Formula & Symmetry & System & Method & Remark & Electron affinity [eV] & experimental value \\
\hline
monoclinic InSbTe$_3$ & Cc, #9 & (010) slab, 16.3 Å thin film & PBE & - & 4.59 & - \\
rhombohedral HfZr$_2$Se$_6$ & R$\bar{3}$, #148 & sheet, 4 ML & HSE06@PBE & - & 4.75 & - \\
tetragonal ordered Mg$_{0.5}$Zn$_{0.5}$O & P4/mmm, #123 & (110) slab, 8.5 Å thin film & PBEsol & - & 3.28 & - \\
monoclinic Li$_2$Mo$_6$P$_3$Cl$_3$ & Pm, #6 & sheet, 1-layer & HSE06@PBE & doubtful & 3.78 & - \\
tetragonal YSc$_3$InN$_5$ & I4mm, #107 & (110) slab, 4.6 Å thin film & r2SCAN & - & 2.13 & - \\
zirconium disulfide & - & $\mathrm{S_{Zr}}^{0}$ in a sheet, 36 atoms/cell & HSE06 & doubtful & 4.82 & - \\
alpha-SnO & P4/nmm & sheet, 3 layers & PBEsol+D3(BJ) & - & 3.89 & SnO (P4/nmm): electron affinity 3.8 eV (printed film about 4 nm thick, UPS) \\
hexagonal tungsten disulfide & P6$_3$/mmc, #194 & sheet, 2 ML & LDA & - & 4.20 & WS2 (R3m): electron affinity 3.62 eV (film, 1 layer, inverse photoemission with UPS) \\
trigonal MgBe$_2$As$_2$ & P$\bar{3}$m1, #164 & (11$\bar{2}$0) slab, 11.3 Å thin film & r2SCAN & - & 3.58 & - \\
rhombohedral ordered In$_{0.5}$Ga$_{0.5}$Se & R3m, #160 & sheet, 3 ML & PBE+D3(BJ) & doubtful & 4.39 & - \\
beta-gallium oxide & - & (100) slab, 11.9 Å thin film & PBEsol & - & 4.88 & electron affinity 4 eV (single crystal, (100) face, photoemission spectroscopy) \\
tetragonal InGa$_2$Sb$_3$ & I$\bar{4}$m2, #119 & (100) slab, 8.7 Å thin film & LDA & - & 4.24 & - \\